How well do first-principles methods describe C6H12N2O8S3Zn (P21)?

Volume
- measured: 10.40 Å³/atom (291 K, diffraction)
- calculated, r²SCAN+rVV10: 9.75 Å³/atom